First-principles data

| compound | space group | system | functional | remark | volume [Å³/atom] | measured |
|---|---|---|---|---|---|---|
| Sr3STe2 | I4/mmm | - | PET-OMat-S (machine-learned potential) | - | 34.7 | - |
| ZrHf₃N | Pm3̄m | - | PET-OMAD-S (machine-learned potential) | - | 17.9 | - |
| Y₂H₂ClI₃ | P3m1 | - | r²SCAN+D3(BJ) | - | 24.8 | - |
| Mg₅Au | P6̄2m | - | r²SCAN | - | 19.9 | - |
| LuTaC2 | R-3m | - | LDA | - | 12.0 | - |
| PtPd₃Nb₂Ti₆ | I4mm | - | r²SCAN | - | 16.1 | - |
| RuGe₂ | C2/m | +1% uniaxial deformation along [100] | HSE06 | - | 15.4 | - |
| CuAg | R3̄m | - | r²SCAN+SOC | - | 14.5 | - |
| AlGaCuNi | F4̄3m | - | r²SCAN+rVV10 | - | 12.2 | - |
| Pb₂STe | R3̄m | - | r²SCAN | - | 30.5 | - |
| CoCu₂SiS₄ | Pc | - | r²SCAN | not the ground state | 17.6 | CoCu2SiS4 (I-42m): volume 17.87 Å³/atom (diffraction) |
| Y2ScInN4 | I4/mmm | - | PET-OMAD-S (machine-learned potential) | - | 13.2 | - |
| Be₂SSe | P4̄m2 | - | CHGNet 0.3.0 (machine-learned potential) | - | 16.0 | - |
| RbCa2Cl5 | Immm | - | r²SCAN+D3(BJ) | - | 26.6 | - |
| Ga₃AlS₄F₄ | P3m1 | - | rVV10 | - | 19.6 | - |
| Ni₆Zr₂HfSc₃ | C2/m | (001) in-plane biaxial strain of +2% | r²SCAN | - | 16.2 | - |
| hawleyite (CdS) | - | +1% uniaxial deformation along [001] | PBEsol | - | 24.7 | unstrained CdS (F-43m): volume 24.81 Å³/atom (diffraction) |
| Ag₂KRbTe₂ | C2/m | - | HSE06 | - | 33.9 | - |
| Dy₂O₂Se | P3̄m1 | - | PBEsol | - | 16.8 | - |
| HfRh3 | R-3m | - | optPBE-vdW | - | 15.4 | HfRh3 (Pm-3m): volume 14.96 Å³/atom (diffraction) |
| Zn₂Au₂SrMg | P3̄m1 | - | revTPSS | - | 20.5 | - |
| AsTaO₄ | I4₁/a | - | HISS | - | 10.9 | - |
| chalcostibite CuSbS₂ | Pnma | (001) in-plane biaxial strain of -0.8% | PET-OMat-S+D3(BJ) (machine-learned potential) | - | 19.9 | unstrained CuSbS2 (Pnma): volume 20.69 Å³/atom (diffraction) |
| InPd | P6₃/mmc | - | TM | - | 19.9 | - |